{"compound": "Al2PAs", "space_group": "P3m1", "method": "PBE", "remark": "without LO-TO splitting", "highest-frequency Γ mode without LO–TO splitting [cm^-1]": 404}
{"compound": "hexagonal boron nitride", "space_group": "No. 187", "system": "under biaxial strain of +3% in the (0001) plane", "method": "rev-vdW-DF2", "remark": "without LO-TO splitting", "highest-frequency Γ mode without LO–TO splitting [cm^-1]": 1187, "measured": "unstrained BN (hexagonal, AA' stacking, P63/mmc): highest zone-centre phonon 1366 cm⁻¹ (Raman spectroscopy)"}
{"compound": "trigonal In3GaN3As", "space_group": "No. 156", "system": "(11-20) biaxial strain, ε∥ = +2%, ε⊥ = 0", "method": "PBEsol", "remark": "without LO-TO splitting", "highest-frequency Γ mode without LO–TO splitting [cm^-1]": 523}
{"compound": "orthorhombic ScGeSbS4", "space_group": "No. 67", "method": "PET-OMat-S (machine-learned potential)", "remark": "without LO-TO splitting", "highest-frequency Γ mode without LO–TO splitting [cm^-1]": 273}